## monoclinic Ga2InAs2Sb in Cm, No. 8, neutral antisite indium on the antimony sublattice (In_Sb), (001) biaxial strain ε = -1% (indexed on the ordered crystal's axes), 30 atoms per cell
HSEsol results
remark: doubtful: the step to a band edge, which was taken from another method's bands, may not hold here
calculated largest energy gap near the Fermi level: 0.537 eV
calculated gap between the highest occupied and lowest unoccupied levels: 0.537 eV

## orthorhombic PdSeS in Pca2_1, No. 29, (010) surface plane, 17.6 Å thin film
GGA-PBEsol results
electron work function: 4.40 eV

## trigonal tungsten mononitride in P3m1, No. 156, neutral nitrogen vacancy (V_N), W-rich chemical potentials, 36 atoms per supercell, biaxial ε∥ = +1% in (0001)
rev-vdW-DF2 results
remark: doubtful: it includes the strain energy of another functional's geometry
defect formation enthalpy ΔHf: -0.66 eV

## D023 ZrAl3 in I4/mmm, Y substituting for Zr, 25% Y
GGA-PBEsol results
density of electronic states g(E) within roughly 0.4 eV on either side of the Fermi level: 0.289 states/eV per atom

## 2H-tantalum disulfide, free-standing 2D crystal, 1L
PW91 results
density of electronic states g(E) within roughly 0.2 eV on either side of the Fermi level: 0.752 states/eV per atom

## hexagonal Cd3Se2Te in P6_3mc, No. 186, (10-10) surface plane, 3.8 Å thin film
HSE06@PBE results
calculated minimum direct energy gap: 2.232 eV

## gamma-indium monoselenide in R3m, No. 160, free-standing 2D crystal, 3-layer-thick film
HSE results
electron affinity (EA): 4.41 eV
measured: InSe (layered, R3m): electron affinity 4.45 eV (few layers)

## WSSe in P-3m1
r²SCAN results
calculated minimum direct energy gap: 1.769 eV
measured: WSSe (alloy, P63/mmc): optical gap 1.77 eV (1 layer, micro-photoluminescence peak)